Simulation summary

Formula  Symmetry  Case  Theory  Remark  Result  experiment
Ag2AlGaS4  P3m1, trigonal  superlattice with a 2 + 2 repeat  DFT-r2SCAN  -  volume 19 Å³ per atom  -
wurtzite mercury telluride  -  -  DFT-r2SCAN  -  density 7.649 g/cm³; mean distance to the nearest neighbour 2.848 Å; lattice constant a 4.644 Å; lattice constant c 7.629 Å; mean distance from Hg to its 4 nearest neighbours 2.850 Å  HgTe (zincblende, F-43m): density 8.21 g/cm³
Cd2SiGeN4  I-4, tetragonal  superlattice with a 1 + 1 repeat  PET-OMAD-S (machine-learned potential)  -  bulk modulus 167 GPa  -
ordered Ta2In0.5Ga0.5  C2/m, monoclinic  -  BEEF-vdW  doubtful: it includes the strain energy of another functional's geometry  energy of formation 0.1 eV per atom  -
TaTiCo2  P4/mmm, tetragonal  superlattice with a 1 + 1 repeat  MS-PBEl  doubtful  volume 14 Å³ per atom  -
NbIrSi  F-43m, cubic  -  evGW@r2SCAN  -  calculated band gap 0.8 eV  -
RuPtCuAl3  Cmmm, orthorhombic  superlattice with a 1 + 1 repeat  DFT-PBEsol  -  volume 13 Å³ per atom  -
YRuPd  Imma, orthorhombic  -  DFT-PBEsol  -  volume 18 Å³ per atom  -
SrNi2Ge  R-3m, rhombohedral  -  DFT-HSE06  -  calculated band gap 0.0 eV  -
ScTiAu2  P2/m, monoclinic  superlattice with a 2 + 2 repeat  DFT-r2SCAN  -  bulk modulus 127 GPa  -
ordered InSe0.5S0.5  P4/mmm, tetragonal  superlattice with a 1 + 1 repeat  DFT-PBEsol  -  volume 23 Å³ per atom  -
magnesium gallium selenide  P-42m, tetragonal  -  DFT-PBEsol  doubtful  hole mass (harmonic mean over directions) 0.815 m_e  -
Pt6AgAu  P4/mmm, tetragonal  superlattice with a 3 + 3 repeat  DFT-PBEsol  -  energy of formation 0.0 eV per atom  -
CaMgNbN3  C2, monoclinic  -  PBE0  -  calculated band gap 2.9 eV  -
B2AsP  P-4m2, tetragonal  superlattice with a 1 + 1 repeat  mBJ  doubtful  mean electron mass 0.34 electron masses  -
PdB  Pnma  -  DFT-r2SCAN  doubtful: it relaxed to a cell whose proportions differ from the given one's by over 8%  volume 11 Å³ per atom  -
wurtzite gallium arsenide  -  -  DFT (LDA)  -  elastic constant C44 35.30 GPa; Poisson's ratio (Hill average) 0.259; Vickers hardness (empirical estimate) 6.606 GPa; longitudinal speed of sound in a polycrystal 4.996 km/s; transverse speed of sound in a polycrystal 2.851 km/s; elastic Debye temperature 335.1 K  GaAs (F-43m): Poisson's ratio 0.244 (isotropic average of measured elastic constants), longitudinal speed of sound 5.24 km/s, transverse speed of sound 3.35 km/s (300 K); GaAs (cubic, F-43m): Debye temperature 344 K; GaAs (zinc blende, F-43m): microindentation hardness 721 kgf/mm² (20 g load, PMT-3 microhardness tester)
Ca4CdSnPb  R3m  1 + 1 superlattice  DFT-r2SCAN  -  density 4.462 g/cm³; mean distance to the nearest neighbour 3.279 Å; lattice constant a 5.404 Å; lattice constant c 26.42 Å; mean distance from Sn to its 8 nearest neighbours 3.297 Å; mean distance from Pb to its 8 nearest neighbours 3.318 Å  -
TiNbPt2Si2  Pmc21  1 + 1 superlattice  DFT-PBEsol  -  calculated band gap 0.0 eV  -
HfMn2As2  I4/mmm, tetragonal  -  DFT-r2SCAN  -  density of states within about 0.4 eV of the Fermi level 0.767 states/eV per atom  -
Ti4InPb  C2/m, monoclinic  superlattice with a 2 + 2 repeat  DFT (LDA)  -  density of states within about 0.4 eV of the Fermi level 1.129 states/eV per atom  -
Pt2SnGeO2  Pc, monoclinic  superlattice with a 1 + 1 repeat  DFT-HSE06  -  mean distance from Ge to its nearest neighbour 1.821 Å; mean distance from Sn to its nearest neighbour 2.034 Å  -
anatase-type zirconia  I41/amd, tetragonal  -  DFT-HSE06  -  density 4.782 g/cm³; mean distance to the nearest neighbour 2.069 Å; lattice constant a 4.002 Å; lattice constant c 10.69 Å; mean distance from Zr to its 6 nearest neighbours 2.095 Å  ZrO2 (baddeleyite, P21/c): density 5.7 g/cm³ (specific gravity)
Pb2Bi2S5  -  sheet  sX-LDA  -  electron affinity 5.5 eV  -